First-principles data

Calculations on the (001) surface of AgFeV2O7 (space group P-1) (ending in O over Ag, from the bulk band edges) with r2SCAN+U yield an electron affinity χ of 5.28 eV.
With DFT-r2SCAN, we obtain for the (100) surface of Mn2GeS4 (space group Pnma) (outermost layer Mn, subsurface 2 S) an E_surf of 0.34 J/m².
With DFT-r2SCAN, we obtain for the (001) surface of Ca2Fe2Ge2C (space group C2/m) (ending in CaGe over Fe) an electron work function of 3.08 eV.
Calculations on Pb on Zr's site in Pb2ZrTiO6 (space group P4mm) with r2SCAN with HSE06 band edges yield a ZPL (h⁺ capture at q = -2) of 1.77 eV, a lattice relaxation energy for hole capture by the -2 charge state of 0.89 eV, a mean phonon energy of the q → q + 1 hole-capture transition with q = -2 of 61 meV, a lower-bound estimate of the Huang–Rhys parameter S for hole trapping in charge state -2 of 14.6, a classical hole capture barrier from the configuration coordinate diagram (initial charge -2) of 0.22 eV and a photoluminescence peak energy for radiative recombination of a valence-band hole with the defect in charge state -2 of 0.89 eV.
With DFT-HSE06, we obtain for P on Si's site next to interstitial H in Si2N2O (space group Cmc21) (remark: P_Si–H_i(+2) is lower with its parts further apart) a metastable (+2/+1) CTL above the VBM of 3.43 eV and a metastable (+2/+1) CTL below the CBM of 3.18 eV.
Calculations on an As monovacancy (VAs) in anorpiment (As2S3) (2i position, fractional coordinates 0.06, 0.14, 0.33) with DFT-HSE06 yield a (+1/0) CTL above the VBM of 0.82 eV, a (+1/0) CTL below the CBM of 1.82 eV, a (0/−1) CTL above the VBM of 1.12 eV, a (0/−1) CTL below the CBM of 1.51 eV, a (−1/−3) CTL above the VBM of 2.37 eV and a (−1/−3) CTL below the CBM of 0.26 eV.
With r2SCAN+rVV10, we obtain for Re6Se7I4 (space group R3c) a volume of 28.7 Å3/atom.
Calculations on the S–H complex (S_{Ge}–H_{i}) in diamond-cubic Ge with DFT-r2SCAN (remark: at or just beyond a band edge in HSE06) yield a (+1/−1) CTL above the VBM of 0.54 eV.
Calculations on the (100) surface of Rb2Gd4Cu4S9 (space group C2/m) (outermost layer a half-occupied layer of S, subsurface Rb) with DFT-r2SCAN yield an outward displacement of the outermost S atoms relative to the slab centre of -0.30 Å.
Calculations on Sn on Sb's site in SbPO4 (space group P21/m) with r2SCAN+rVV10 with HSE06 band edges yield a number of unpaired spins in charge state +1 of 0.00, a number of unpaired spins in charge state 0 of 1 and a number of unpaired spins in charge state -1 of 0.00.
Calculations on interstitial H in Ge(TeO3)2 (space group P21/c) with r2SCAN with HSE06 band edges yield a number of unpaired spins in charge state +1 of 0.00, a number of unpaired spins in charge state 0 of 1 and a number of unpaired spins in charge state -1 of 0.00.
With DFT-HSE06, we obtain for the (001) surface of C18H30CdN4O6S2 (space group P-1) (outermost layer H, subsurface 2 H, OH, H and C2H2, from the bulk band edges) an ionisation energy of 6.17 eV.
Calculations on the (110) surface of Bi2(SeO3)2(SeO4) (space group C2/c) (outermost layer O, subsurface a half-occupied layer of O and Se, from the bulk band edges) with DFT-r2SCAN yield an ionisation energy of 7.31 eV.
With DFT-r2SCAN, we obtain for a random alloy of TiC0.233N0.767 (space group Fm-3m) an enthalpy of formation of -1.74 eV atom⁻¹.
With r2SCAN+rVV10 with HSE06 band edges, we obtain for a Zn monovacancy (VZn) in Mg2ZnTe3 (space group Cc) a no-phonon line energy for electron trapping by the defect in charge state -1 of 1.62 eV, a structural relaxation energy after a defect of charge -1 captures an electron of 0.34 eV, an average phonon energy for electron capture in charge state -1 of 25 meV, a lower limit of the Huang-Rhys parameter for electron capture at q = -1 of 13.6, a classical barrier height Eb for radiationless electron capture at defect charge -1 of 1.23 eV and a PL band maximum ħω_max for radiative capture of a CBM electron in charge state -1 of 1.28 eV.
Calculations on P substituting for Ge (PGe) in half-Heusler TiPtGe with DFT-HSE06 (remark: further charges may be stable) yield a (+1/0) CTL above the VBM of 1.47 eV and a (+1/0) CTL below the CBM of 0.16 eV.
With DFT-HSE06, we obtain for the (100) surface of LaTa3O9 (space group Pnma) (outermost layer Ta2O3, subsurface O, from the bulk band edges) an electron affinity χ of 2.39 eV.
Calculations on the (110) surface of Rh2WO6 (space group P42/mnm) (outermost layer 3 O, subsurface Rh4W2O6) with DFT-r2SCAN yield a scalar surface stress ½ Tr f (positive if tensile) of 0.5 N/m.
With DFT-r2SCAN, we obtain for the Be–Y complex (BeAl–YAl) in wurtzite AlN (space group P63mc) (remark: the host may rearrange around Be_Al–Y_Al(+1)) a (+1/0) CTL above the VBM of -0.15 eV.
Calculations on Te vacancy in NaPrTe2 (space group Fd-3m) with r2SCAN+rVV10 with HSE06 band edges (remark: further charges may be stable) yield a ZPL (h⁺ capture at q = +1) of 1.12 eV, a lattice relaxation energy for hole capture by the +1 charge state of 0.48 eV, a mean phonon energy of the q → q + 1 hole-capture transition with q = +1 of 14 meV, a lower-bound estimate of the Huang–Rhys parameter S for hole trapping in charge state +1 of 34.0, a classical hole capture barrier from the configuration coordinate diagram (initial charge +1) of 0.21 eV and a photoluminescence peak energy for radiative recombination of a valence-band hole with the defect in charge state +1 of 0.64 eV.
Calculations on interstitial O in Ca2MgO3 (space group P-3m1) with r2SCAN with HSE06 band edges (remark: further charges may be stable) yield a ZPL (h⁺ capture at q = -2) of 3.44 eV, a lattice relaxation energy for hole capture by the -2 charge state of 1.37 eV, a mean phonon energy of the q → q + 1 hole-capture transition with q = -2 of 44 meV, a lower-bound estimate of the Huang–Rhys parameter S for hole trapping in charge state -2 of 30.8, a classical hole capture barrier from the configuration coordinate diagram (initial charge -2) of 0.78 eV and a photoluminescence peak energy for radiative recombination of a valence-band hole with the defect in charge state -2 of 2.07 eV.
With DFT-HSE06, we obtain for the (001) surface of brookite TiO2 (outermost layer O, subsurface O and Ti, from the bulk band edges) an ionisation energy of 8.32 eV. In experiments on TiO2 (P42/mnm), the ionisation energy is 7.36 eV (single crystal, (001) face, photoelectron spectroscopy).
Calculations on the (010) surface of Na2CrO4 (space group Cmcm) (outermost layer a half-occupied layer of O, subsurface Na) with DFT-r2SCAN yield an E_surf of 0.33 J/m².
Calculations on a chemically disordered alloy of (NixCo1−x)2GeO4 (x = 0.75) (space group Fd-3m) with r2SCAN+U yield a mixing energy of 1.1 meV per atom, an interaction parameter Ω of 0.020 eV per shared site, a net spin magnetic moment per atom of 0.00 Bohr magnetons per atom, a mass per unit volume of 5.98 g/cm^3 and a deviation from Vegard's law, (V − V_Vegard)/V_Vegard of 0.0 %.